Computed values

According to WC, AgSn2 (P6/mmm) has a density of states within about 0.2 eV of the Fermi level of 0.454 states/eV per atom and a mean Fermi velocity of 9.145 10⁵ m/s. At the revTPSS level, Co₂CuAl (P4/mmm) (remark: doubtful) shows a mean Fermi velocity of 2.108 10⁵ m/s. According to DFT-LDA, InSn₃ (Fm3̄m) (uniaxially strained by +0.8% along [111]) has a density of states within about 0.2 eV of the Fermi level of 0.565 states/eV per atom. At the SevenNet-l3i5 (machine-learned potential) level, TiMoCN (R3m) shows a formation energy of -0.8 eV/atom. According to GGA-PBE, Hf₂ZrV (Imm2) (+1% (001) biaxial strain, out-of-plane dimension fixed) has a density of states within about 0.2 eV of the Fermi level of 1.409 states/eV per atom, a mean Fermi velocity of 2.178 10⁵ m/s, a spin polarisation near the Fermi level of -35.69 %, a largest spin moment on one atom of 1.564 μB, an energy relative to the unstrained cell of 2.479 meV/atom and a mean in-plane stress, positive in tension of 1.893 GPa. At the PBE+D3(BJ) level, FeB₃N₄ (P6̄m2) (pressurized to 1 GPa) shows a lattice constant a of 2.687 Å, a lattice constant c of 12.61 Å, a density of 3.039 g/cm³, a mean distance to the nearest neighbour of 1.552 Å, a shortest distance from Fe to its first shell of neighbours of 1.552 Å and a longest distance from Fe to its first shell of neighbours of 1.552 Å. At the GGA-PBE level, lead zirconium oxide (P4mm) (-0.75% biaxial strain parallel to (001)) shows an energy relative to the unstrained cell of 0.984 meV/atom and a mean in-plane stress, positive in tension of -1.308 GPa. According to DFT-LDA, Sb₂WO₆ (Aea2) has a theoretical smallest direct gap of 1.248 eV. When Sb2WO6 (P-1) is measured, the band gap is 2.38 eV (nanostructure, UV-vis absorption edge of a suspension).